{"compound": "Ag5Zn2", "space_group": "#139", "method": "DFT-HSE06", "cell volume per atom [Å³/atom]": 16.8}
{"compound": "Zr8Co3Cu", "space_group": "C222", "method": "EAM (force field)", "cell volume per atom [Å³/atom]": 18.1}
{"compound": "RbDyO2", "space_group": "#166", "method": "SevenNet-0 (machine-learned potential)", "cell volume per atom [Å³/atom]": 17.5, "experiment": "volume 16.96 Å³/atom (diffraction)"}
{"compound": "RbK2P", "space_group": "P4/mmm", "system": "P4/mmm order with 67% unlike pairs", "method": "DFT-r2SCAN", "cell volume per atom [Å³/atom]": 36.2}
{"compound": "TaMo2BC", "space_group": "#26", "method": "MACE-MPA-0 (machine-learned potential)", "cell volume per atom [Å³/atom]": 11.6}
{"compound": "SnS2 (stannic sulfide)", "space_group": "#166", "system": "+1.2% uniaxial strain along [1-100]", "method": "HSE06+D3", "cell volume per atom [Å³/atom]": 23.8}
{"compound": "Zr6C3N2", "space_group": "#12", "method": "DFT-r2SCAN", "cell volume per atom [Å³/atom]": 13.9}
{"compound": "Ta4Cr3C7", "space_group": "R3", "system": "spins up-up-down", "method": "DFT-r2SCAN", "remark": "doubtful", "cell volume per atom [Å³/atom]": 10.5}
{"compound": "MgIn2Te4 (magnesium indium telluride)", "space_group": "#97", "system": "at 4 GPa", "method": "DFT-PBEsol", "cell volume per atom [Å³/atom]": 28.1}
{"compound": "ordered Ge2.5Si2.5C2", "space_group": "#160", "system": "at 6 GPa", "method": "DFT-PBEsol", "cell volume per atom [Å³/atom]": 14.0}
{"compound": "Ge6SnSi3C6", "space_group": "#6", "method": "DFT-r2SCAN", "cell volume per atom [Å³/atom]": 14.1}
{"compound": "ZrAgSi2", "space_group": "P4/nmm", "method": "DFT-r2SCAN", "cell volume per atom [Å³/atom]": 17.0}
{"compound": "SiTe", "space_group": "Cmc21", "system": "started as P21", "method": "rev-vdW-DF2", "cell volume per atom [Å³/atom]": 28.2}
{"compound": "PbCdF4", "space_group": "#123", "system": "at 5 GPa", "method": "DFT-r2SCAN", "cell volume per atom [Å³/atom]": 14.4}
{"compound": "Ni5CuGa4", "space_group": "#123", "system": "-1.6% biaxial strain in the (001) plane", "method": "DFT-PBEsol", "cell volume per atom [Å³/atom]": 11.6}
{"compound": "ZrTaCoSi2", "space_group": "#119", "method": "DFT-PBEsol", "cell volume per atom [Å³/atom]": 15.5}
{"compound": "TaSn2", "space_group": "P6422", "method": "OFR2", "cell volume per atom [Å³/atom]": 20.2, "experiment": "TaSn2 (Fddd): volume 22.04 Å³/atom (diffraction)"}
{"compound": "CaMg3Hf4Co6", "space_group": "Pm", "method": "DFT-r2SCAN", "cell volume per atom [Å³/atom]": 16.4}
{"compound": "ordered ScP0.5Sb0.5", "space_group": "#194", "method": "DFT-HSE06", "cell volume per atom [Å³/atom]": 21.9}
{"compound": "HfRhIn5", "space_group": "#123", "system": "at 2 GPa", "method": "MACE-MPA-0 (machine-learned potential)", "cell volume per atom [Å³/atom]": 21.6}
{"compound": "GeSc2S4", "space_group": "#67", "method": "DFT-PBEsol", "remark": "doubtful: it relaxed to a cell whose proportions differ from the given one's by over 8%", "cell volume per atom [Å³/atom]": 19.9}
{"compound": "Pt5SSe8Te", "space_group": "#156", "system": "+1.5% biaxial strain in the (0001) plane", "method": "r2SCAN+D3(BJ)", "cell volume per atom [Å³/atom]": 20.9}
{"compound": "Y6AgIn5", "space_group": "#65", "method": "MACE-MPA-0 (machine-learned potential)", "cell volume per atom [Å³/atom]": 26.5}
{"compound": "SrTaO3", "space_group": "#140", "method": "DFT-r2SCAN", "cell volume per atom [Å³/atom]": 13.1}